Benchmark for Sr2InF7 (P21/c)

### Volume
| source | value | notes |
|---|---|---|
| r2SCAN meta-GGA | 13.93 Å³/atom | calculated |
| lab | 13.81 Å³/atom | diffraction |